Formula & Symmetry & experimental value & Functional & Remark & Result \\
\hline
tetragonal SnHgAg2Te4 & I-42m & - & Boltzmann equation in r2SCAN+rVV10 & - & Wigner coherence term as a fraction of the total lattice thermal conductivity at 300 K (r2SCAN, Boltzmann transport) 11.63 %; average frequency-normalised phonon broadening at 300 K from r2SCAN including dispersion interactions 6.3 % \\
Sr4Ta2O9 & P-3c1 & - & Boltzmann equation in r2SCAN & - & Wigner coherence term as a fraction of the total lattice thermal conductivity at 300 K (r2SCAN, Boltzmann transport) 24.79 %; κ_L,max/κ_L,min at 300 K (r2SCAN, BTE) 1.22; lattice contribution to the thermal conductivity along the least conducting axis at 300 K, calculated by solving the BTE with the r²SCAN functional 1.70 W/m-K; average frequency-normalised phonon linewidth at 300 K (Boltzmann transport, r2SCAN) 3.81 %; r²SCAN-calculated mean κ_ph at 300 K 1.82 W/m-K \\
pyrochlore In2Pt2O7 & - & - & Boltzmann equation in r2SCAN & - & Wigner coherence term as a fraction of the total lattice thermal conductivity at 300 K (r2SCAN, Boltzmann transport) 2.63 %; κ_L,max/κ_L,min at 300 K (r2SCAN, BTE) 1.00; lattice contribution to the thermal conductivity along the least conducting axis at 300 K, calculated by solving the BTE with the r²SCAN functional 15.87 W/m-K; mean phonon Γ/ω (r2SCAN, 300 K) 1.2 %; r²SCAN-calculated mean κ_ph at 300 K 15.87 W/m-K \\
tetragonal Ga2ZnGeN4 & I-42m & - & Boltzmann equation in r2SCAN & - & Wigner coherence term as a fraction of the total lattice thermal conductivity at 300 K (r2SCAN, Boltzmann transport) 0.22 %; κ_L,max/κ_L,min at 300 K (r2SCAN, BTE) 1.05; lattice contribution to the thermal conductivity along the least conducting axis at 300 K, calculated by solving the BTE with the r²SCAN functional 84.70 W/m-K; mean phonon Γ/ω (r2SCAN, 300 K) 0.4 %; r²SCAN-calculated mean κ_ph at 300 K 86.0 W/m-K \\
orthorhombic AlKSb4 & Pnma & - & Boltzmann equation in r2SCAN & - & Wigner coherence term as a fraction of the total lattice thermal conductivity at 300 K (r2SCAN, Boltzmann transport) 5.58 %; κ_L,max/κ_L,min at 300 K (r2SCAN, BTE) 4.42; κ_lat along the lowest-conductivity axis (T = 300 K, r²SCAN) 0.659 W/m-K; average frequency-normalised phonon linewidth at 300 K (Boltzmann transport, r2SCAN) 1.59 %; BTE-calculated mean phonon thermal conductivity κ_ph at 300 K using the r²SCAN functional 1.42 W/m-K \\
tetragonal ordered Hg0.5Cd0.25Zn0.25S & I-42m & - & Boltzmann equation in r2SCAN+rVV10 & - & Wigner coherence term as a fraction of the total lattice thermal conductivity at 300 K (r2SCAN, Boltzmann transport) 13.28 %; κ_L,max/κ_L,min at 300 K (r2SCAN, BTE) 1.83; lattice contribution to the thermal conductivity along the least conducting axis at 300 K, calculated by solving the BTE with the r²SCAN functional 0.67 W/m-K; average frequency-normalised phonon linewidth at 300 K (Boltzmann transport, r2SCAN) 4.23 %; BTE-calculated mean phonon thermal conductivity κ_ph at 300 K using the r²SCAN functional 1.04 W/m-K \\
tetragonal ordered Cd0.5Zn0.5Te & I-42d & Cd0.5Zn0.5Te (alloy, F-43m): thermal conductivity = 2.473 W/(m K) (295 K, photopyroelectric diffusivity and effusivity) & Boltzmann equation in r2SCAN & - & Wigner coherence term as a fraction of the total lattice thermal conductivity at 300 K (r2SCAN, Boltzmann transport) 1.98 %; κ_L,max/κ_L,min at 300 K (r2SCAN, BTE) 1.08; κ_lat along the lowest-conductivity axis (T = 300 K, r²SCAN) 5.20 W/m-K; average frequency-normalised phonon linewidth at 300 K (Boltzmann transport, r2SCAN) 1.35 %; BTE-calculated mean phonon thermal conductivity κ_ph at 300 K using the r²SCAN functional 5.48 W/m-K \\
tetragonal tristrontium aluminate (Sr3Al2O6) & I4/mmm & - & Boltzmann equation in r2SCAN & - & Wigner coherence term as a fraction of the total lattice thermal conductivity at 300 K (r2SCAN, Boltzmann transport) 5.47 %; maximum-to-minimum directional phonon thermal conductivity ratio at 300 K from the r²SCAN functional 1.62; κ_lat along the lowest-conductivity axis (T = 300 K, r²SCAN) 6.32 W/m-K; mean phonon Γ/ω (r2SCAN, 300 K) 1.8 %; BTE-calculated mean phonon thermal conductivity κ_ph at 300 K using the r²SCAN functional 8.93 W/m-K \\
orthorhombic Nb2SrO4 & Pbcm & - & Boltzmann equation in r2SCAN & - & Wigner coherence term as a fraction of the total lattice thermal conductivity at 300 K (r2SCAN, Boltzmann transport) 1.49 %; κ_L,max/κ_L,min at 300 K (r2SCAN, BTE) 3.30; lattice contribution to the thermal conductivity along the least conducting axis at 300 K, calculated by solving the BTE with the r²SCAN functional 8.79 W/m-K; average frequency-normalised phonon linewidth at 300 K (Boltzmann transport, r2SCAN) 0.48 %; r²SCAN-calculated mean κ_ph at 300 K 21.04 W/m-K \\
BZT (barium zinc tantalum oxide) & - & thermal conductivity = 3.9 W/(m K) (complex perovskite, ceramic) & Boltzmann equation in r2SCAN & - & Wigner coherence term as a fraction of the total lattice thermal conductivity at 300 K (r2SCAN, Boltzmann transport) 9.93 %; κ_L,max/κ_L,min at 300 K (r2SCAN, BTE) 1.21; lattice contribution to the thermal conductivity along the least conducting axis at 300 K, calculated by solving the BTE with the r²SCAN functional 4.17 W/m-K; average frequency-normalised phonon linewidth at 300 K (Boltzmann transport, r2SCAN) 1.91 %; r²SCAN-calculated mean κ_ph at 300 K 4.75 W/m-K \\
monoclinic Al3YN4 & Cm & - & Boltzmann equation in r2SCAN & - & Wigner coherence term as a fraction of the total lattice thermal conductivity at 300 K (r2SCAN, Boltzmann transport) 0.00 %; κ_L,max/κ_L,min at 300 K (r2SCAN, BTE) 2.26; lattice contribution to the thermal conductivity along the least conducting axis at 300 K, calculated by solving the BTE with the r²SCAN functional 19.08 W/m-K; average frequency-normalised phonon linewidth at 300 K (Boltzmann transport, r2SCAN) 0.60 %; r²SCAN-calculated mean κ_ph at 300 K 28.4 W/m-K \\
orthorhombic gallium orthotantalate (GaTaO4) & Pnc2 & - & Boltzmann equation in r2SCAN & - & Wigner coherence term as a fraction of the total lattice thermal conductivity at 300 K (r2SCAN, Boltzmann transport) 7.38 %; κ_L,max/κ_L,min at 300 K (r2SCAN, BTE) 1.50; lattice contribution to the thermal conductivity along the least conducting axis at 300 K, calculated by solving the BTE with the r²SCAN functional 5.05 W/m-K; average frequency-normalised phonon linewidth at 300 K (Boltzmann transport, r2SCAN) 2.49 %; BTE-calculated mean phonon thermal conductivity κ_ph at 300 K using the r²SCAN functional 6.70 W/m-K; average lattice thermal conductivity at 300 K for a grain size of 20 nm (r2SCAN) 3.08 W/m-K \\
pyrochlore lutetium digermanate & Fd-3m & - & Boltzmann equation in r2SCAN & - & Wigner coherence term as a fraction of the total lattice thermal conductivity at 300 K (r2SCAN, Boltzmann transport) 13.55 %; κ_L,max/κ_L,min at 300 K (r2SCAN, BTE) 1.00; κ_lat along the lowest-conductivity axis (T = 300 K, r²SCAN) 4.69 W/m-K; average frequency-normalised phonon linewidth at 300 K (Boltzmann transport, r2SCAN) 2.79 %; BTE-calculated mean phonon thermal conductivity κ_ph at 300 K using the r²SCAN functional 4.69 W/m-K \\
cubic HgGd2S4 & Fd-3m & - & Boltzmann equation in r2SCAN & - & Wigner coherence term as a fraction of the total lattice thermal conductivity at 300 K (r2SCAN, Boltzmann transport) 14.42 %; average frequency-normalised phonon linewidth at 300 K (Boltzmann transport, r2SCAN) 3.92 % \\
orthorhombic CdMg2Se2S & Cmc21 & - & Boltzmann equation in r2SCAN & - & Wigner coherence term as a fraction of the total lattice thermal conductivity at 300 K (r2SCAN, Boltzmann transport) 1.40 %; maximum-to-minimum directional phonon thermal conductivity ratio at 300 K from the r²SCAN functional 1.2; κ_lat along the lowest-conductivity axis (T = 300 K, r²SCAN) 6.07 W/m-K; mean phonon Γ/ω (r2SCAN, 300 K) 1.2 %; BTE-calculated mean phonon thermal conductivity κ_ph at 300 K using the r²SCAN functional 6.48 W/m-K \\
NiAs-type baria & P63/mmc & BaO (Fm-3m): thermal conductivity = 3 W/(m K) (300 K, experimental value quoted from Landolt-Börnstein) & Boltzmann equation in r2SCAN & - & Wigner coherence term as a fraction of the total lattice thermal conductivity at 300 K (r2SCAN, Boltzmann transport) 4.22 %; maximum-to-minimum directional phonon thermal conductivity ratio at 300 K from the r²SCAN functional 1.18; κ_lat along the lowest-conductivity axis (T = 300 K, r²SCAN) 4.23 W/m-K; mean phonon Γ/ω (r2SCAN, 300 K) 4.2 %; BTE-calculated mean phonon thermal conductivity κ_ph at 300 K using the r²SCAN functional 4.48 W/m-K \\
trigonal MnTm6Pb2S14 & P3 & - & Boltzmann equation in r2SCAN & - & Wigner coherence term as a fraction of the total lattice thermal conductivity at 300 K (r2SCAN, Boltzmann transport) 29.67 %; mean phonon Γ/ω (r2SCAN, 300 K) 3.2 % \\
orthorhombic lanthanum lutetium oxide & - & - & Boltzmann equation in r2SCAN & - & Wigner coherence term as a fraction of the total lattice thermal conductivity at 300 K (r2SCAN, Boltzmann transport) 16.40 %; κ_L,max/κ_L,min at 300 K (r2SCAN, BTE) 1.04; lattice contribution to the thermal conductivity along the least conducting axis at 300 K, calculated by solving the BTE with the r²SCAN functional 2.76 W/m-K; average frequency-normalised phonon linewidth at 300 K (Boltzmann transport, r2SCAN) 4.08 %; r²SCAN-calculated mean κ_ph at 300 K 2.81 W/m-K \\
AlGeSe & R-3m & - & Boltzmann equation in r2SCAN+rVV10 & relaxed again to a c axis 6% shorter than its try's & Wigner coherence term as a fraction of the total lattice thermal conductivity at 300 K (r2SCAN, Boltzmann transport) 0.24 %; average frequency-normalised phonon linewidth at 300 K (Boltzmann transport, r2SCAN) 0.57 % \\
Ca4GeO6 & R-3c & - & Boltzmann equation in r2SCAN & - & Wigner coherence term as a fraction of the total lattice thermal conductivity at 300 K (r2SCAN, Boltzmann transport) 12.37 %; κ_L,max/κ_L,min at 300 K (r2SCAN, BTE) 1.47; lattice contribution to the thermal conductivity along the least conducting axis at 300 K, calculated by solving the BTE with the r²SCAN functional 4.65 W/m-K; average frequency-normalised phonon linewidth at 300 K (Boltzmann transport, r2SCAN) 2.03 %; r²SCAN-calculated mean κ_ph at 300 K 5.39 W/m-K \\
trigonal ordered Mg0.5Zn0.5O & P3m1 & - & Boltzmann equation in r2SCAN & - & Wigner coherence term as a fraction of the total lattice thermal conductivity at 300 K (r2SCAN, Boltzmann transport) 0.24 %; κ_L,max/κ_L,min at 300 K (r2SCAN, BTE) 1.42; κ_lat along the lowest-conductivity axis (T = 300 K, r²SCAN) 36.1 W/m-K; average frequency-normalised phonon linewidth at 300 K (Boltzmann transport, r2SCAN) 0.86 %; BTE-calculated mean phonon thermal conductivity κ_ph at 300 K using the r²SCAN functional 46.33 W/m-K \\
orthorhombic CuY2Te & Cmcm & - & Boltzmann equation in r2SCAN & - & Wigner coherence term as a fraction of the total lattice thermal conductivity at 300 K (r2SCAN, Boltzmann transport) 6.42 %; average frequency-normalised phonon linewidth at 300 K (Boltzmann transport, r2SCAN) 2.06 % \\
tetragonal ordered MgTe0.75S0.25 & P-4m2 & - & Boltzmann equation in r2SCAN+rVV10 & - & Wigner coherence term as a fraction of the total lattice thermal conductivity at 300 K (r2SCAN, Boltzmann transport) 0.99 %; κ_L,max/κ_L,min at 300 K (r2SCAN, BTE) 1.42; lattice contribution to the thermal conductivity along the least conducting axis at 300 K, calculated by solving the BTE with the r²SCAN functional 6.17 W/m-K; average frequency-normalised phonon linewidth at 300 K (Boltzmann transport, r2SCAN) 0.92 %; BTE-calculated mean phonon thermal conductivity κ_ph at 300 K using the r²SCAN functional 7.90 W/m-K; r²SCAN+rVV10 κ_l,avg at T = 300 K and grain size d = 20 nm 2.15 W/m-K \\
triclinic ordered CuIn0.5Al0.5Se0.5S1.5 & P1 & - & Boltzmann equation in r2SCAN & - & Wigner coherence term as a fraction of the total lattice thermal conductivity at 300 K (r2SCAN, Boltzmann transport) 1.81 %; κ_L,max/κ_L,min at 300 K (r2SCAN, BTE) 1.11; lattice contribution to the thermal conductivity along the least conducting axis at 300 K, calculated by solving the BTE with the r²SCAN functional 5.38 W/m-K; average frequency-normalised phonon linewidth at 300 K (Boltzmann transport, r2SCAN) 3.44 %; r²SCAN-calculated mean κ_ph at 300 K 5.64 W/m-K \\
rhombohedral ordered MgTe0.5Se0.5 & R3m & - & Boltzmann equation in r2SCAN & - & Wigner coherence term as a fraction of the total lattice thermal conductivity at 300 K (r2SCAN, Boltzmann transport) 0.46 %; κ_L,max/κ_L,min at 300 K (r2SCAN, BTE) 1.24; lattice contribution to the thermal conductivity along the least conducting axis at 300 K, calculated by solving the BTE with the r²SCAN functional 11.33 W/m-K; average frequency-normalised phonon linewidth at 300 K (Boltzmann transport, r2SCAN) 0.83 %; BTE-calculated mean phonon thermal conductivity κ_ph at 300 K using the r²SCAN functional 13.18 W/m-K \\
Cu3Mg2SbO6 & R-3c & - & Boltzmann equation in r2SCAN & - & Wigner coherence term as a fraction of the total lattice thermal conductivity at 300 K (r2SCAN, Boltzmann transport) 2.78 %; κ_L,max/κ_L,min at 300 K (r2SCAN, BTE) 1.23; lattice contribution to the thermal conductivity along the least conducting axis at 300 K, calculated by solving the BTE with the r²SCAN functional 14.37 W/m-K; average frequency-normalised phonon linewidth at 300 K (Boltzmann transport, r2SCAN) 1.14 %; BTE-calculated mean phonon thermal conductivity κ_ph at 300 K using the r²SCAN functional 15.47 W/m-K \\
BaIn2Te2S2 & Cccm & - & Boltzmann equation in r2SCAN & - & Wigner coherence term as a fraction of the total lattice thermal conductivity at 300 K (r2SCAN, Boltzmann transport) 8.15 %; κ_L,max/κ_L,min at 300 K (r2SCAN, BTE) 2.53; lattice contribution to the thermal conductivity along the least conducting axis at 300 K, calculated by solving the BTE with the r²SCAN functional 0.73 W/m-K; average frequency-normalised phonon linewidth at 300 K (Boltzmann transport, r2SCAN) 3.10 %; BTE-calculated mean phonon thermal conductivity κ_ph at 300 K using the r²SCAN functional 1.14 W/m-K \\
stannite ZnCu2SiTe4 & - & - & Boltzmann equation in r2SCAN & - & Wigner coherence term as a fraction of the total lattice thermal conductivity at 300 K (r2SCAN, Boltzmann transport) 1.38 %; κ_L,max/κ_L,min at 300 K (r2SCAN, BTE) 1.26; lattice contribution to the thermal conductivity along the least conducting axis at 300 K, calculated by solving the BTE with the r²SCAN functional 7.32 W/m-K; mean phonon Γ/ω (r2SCAN, 300 K) 1.0 %; BTE-calculated mean phonon thermal conductivity κ_ph at 300 K using the r²SCAN functional 8.61 W/m-K \\
ZnInAsS & R3m & - & Boltzmann equation in r2SCAN+rVV10 & - & Wigner coherence term as a fraction of the total lattice thermal conductivity at 300 K (r2SCAN, Boltzmann transport) 1.27 %; κ_L,max/κ_L,min at 300 K (r2SCAN, BTE) 1.03; lattice contribution to the thermal conductivity along the least conducting axis at 300 K, calculated by solving the BTE with the r²SCAN functional 8.49 W/m-K; average frequency-normalised phonon linewidth at 300 K (Boltzmann transport, r2SCAN) 3.28 %; direction-averaged lattice thermal conductivity κ_L at 300 K from dispersion-corrected r2SCAN 8.57 W/m-K \\
BaRh2Si9 & C2/c & - & Boltzmann equation in r2SCAN & - & Wigner coherence term as a fraction of the total lattice thermal conductivity at 300 K (r2SCAN, Boltzmann transport) 3.42 %; maximum-to-minimum directional phonon thermal conductivity ratio at 300 K from the r²SCAN functional 1.91; κ_lat along the lowest-conductivity axis (T = 300 K, r²SCAN) 3.78 W/m-K; mean phonon Γ/ω (r2SCAN, 300 K) 0.8 %; BTE-calculated mean phonon thermal conductivity κ_ph at 300 K using the r²SCAN functional 5.76 W/m-K \\
trigonal SnTi2O6 & P-31m & - & Boltzmann equation in r2SCAN & - & Wigner coherence term as a fraction of the total lattice thermal conductivity at 300 K (r2SCAN, Boltzmann transport) 8.00 %; κ_L,max/κ_L,min at 300 K (r2SCAN, BTE) 1.04; lattice contribution to the thermal conductivity along the least conducting axis at 300 K, calculated by solving the BTE with the r²SCAN functional 7.93 W/m-K; average frequency-normalised phonon linewidth at 300 K (Boltzmann transport, r2SCAN) 5.50 %; r²SCAN-calculated mean κ_ph at 300 K 8.17 W/m-K \\
Re4As6Se3 & R3m & - & Boltzmann equation in r2SCAN & - & Wigner coherence term as a fraction of the total lattice thermal conductivity at 300 K (r2SCAN, Boltzmann transport) 0.56 %; average frequency-normalised phonon linewidth at 300 K (Boltzmann transport, r2SCAN) 0.28 % \\